First-principles data

Calculations on Y4OS3 (space group Cmmm) with GGA-PBEsol yield a volume per atom of 18.7 Å³/atom. Calculations on Al<sub>4</sub>N<sub>2</sub>PAs (space group P3m1) with WC (remark: doubtful: it includes the strain energy of another functional's geometry) yield a ΔH<sub>f</sub> of -0.63 eV atom⁻¹. Calculations on BiNbO4 (space group Cmc21) (+2% biaxial strain in the (001) plane) with r²SCAN+D3(BJ) yield a theoretical lowest direct bandgap of 3.033 eV. Experiment gives unstrained BiNbO4 (P-1) a band gap of 3.36 eV (powder, diffuse reflectance). With PET-MAD-S 1.6 (machine-learned potential), we obtain for Ta<sub>2</sub>Pd<sub>3</sub>Ru<sub>3</sub>Si<sub>4</sub> (space group I4/mmm) a ΔH<sub>f</sub> of -0.38 eV atom⁻¹. Calculations on CdMgSTe (space group Pmm2) (ε<sub>biax</sub> = -0.75% in the (100) plane) with r²SCAN yield an elastic strain energy of 0.777 meV per atom and an average in-plane normal stress (+ tensile, − compressive) of -0.576 GPa. With vdW-DF3-opt1, we obtain for PtNiRu<sub>2</sub> (space group P4/mmm) a volume per atom of 13.2 Å³/atom. Calculations on Sc<sub>2</sub>MnAuC (space group P4/mmm) (pressurized to 4 GPa) with MS-PBEl (remark: not the ground state) yield a volume per atom of 15.8 Å³/atom. With optB86b-vdW, we obtain for Ti<sub>3</sub>NbMoSi<sub>3</sub> (space group P4mm) a density of states within about 0.2 eV of the Fermi energy of 0.814 states/eV per atom. Calculations on BeHg2Zn2S5 (space group R3m) with MGGAC yield an electron band mass of 0.21 m₀. With PET-OMAD-S+D3(BJ) (machine-learned potential), we obtain for SiSTe (space group P2<sub>1</sub>/c) a G<sub>VRH</sub> of 13.70 GPa, an aggregate Young's modulus Y (VRH) of 34.16 GPa and a Poisson's ratio ν<sub>H</sub> in the Hill approximation of 0.247. With r²SCAN, we obtain for Hf<sub>6</sub>Nb<sub>2</sub>MoIn<sub>3</sub> (space group Cmmm) a bulk elastic modulus of 121 GPa. With HISS, we obtain for Ta<sub>3</sub>Pt (space group Pm-3n) (remark: doubtful: the average over energy may be far from the value at the Fermi level itself, and can even change the other way) a density of states within about 0.4 eV of the Fermi energy of 0.743 states/eV per atom. Calculations on Sc<sub>2</sub>Ir<sub>3</sub>Zn (space group P-3m1) with GGA-PBEsol yield a bulk resistivity at room temperature of 4.6 μΩ·cm. With LDA, we obtain for V<sub>4</sub>MoC<sub>4</sub> (space group I4/m) (remark: doubtful: it includes the strain energy of another functional's geometry) a ΔH<sub>f</sub> of -0.50 eV atom⁻¹. With r²SCAN, we obtain for Fr<sub>3</sub>Cs<sub>3</sub>H<sub>2</sub>Cl<sub>4</sub> (space group C2/m) an electron band mass of 0.48 m₀. Calculations on VRh3Ga2 (space group P4/mmm) with HSEsol (remark: without LO-TO splitting) yield an ω<sub>max</sub>(Γ) of 315 1/cm. Calculations on VMo<sub>3</sub>S<sub>2</sub>Se<sub>6</sub> (space group P3m1) with r²SCAN+D3(BJ) yield a volume per atom of 19.7 Å³/atom. With HSE06, we obtain for K<sub>2</sub>Li<sub>2</sub>MgZnTe<sub>4</sub> (space group Cm) a theoretical band gap E<sub>g</sub> of 2.01 eV. With r²SCAN+rVV10, we obtain for CdAs2 (space group I4122) a ΔH<sub>f</sub> of -0.13 eV atom⁻¹. Measurements on it find a formation enthalpy of -4.2 kcal/mol (298 K). Calculations on MnPd<sub>2</sub>PtO<sub>6</sub> (space group Cmmm) (ε<sub>biax</sub> = +0.75% in the (001) plane) with r²SCAN yield a maximum first-shell bond length around oxygen of 2.123 angstrom and a lattice strain perpendicular to the (001) planes of -1.090 %. Calculations on Al2B3N5 (space group Imm2) with r²SCAN+D4 yield a theoretical band gap E<sub>g</sub> of 3.75 eV. With rMS-RPBEl, we obtain for Zr<sub>2</sub>AgGa (space group Fm-3m) a volume per atom of 19.5 Å³/atom. Calculations on SrCa<sub>3</sub>Mg<sub>6</sub>Ga<sub>2</sub> (space group R3m) with r²SCAN yield a volume per atom of 26.4 Å³/atom. With HISS, we obtain for BaV<sub>2</sub>PdO<sub>8</sub> (space group P-3) a theoretical band gap E<sub>g</sub> of 4.09 eV.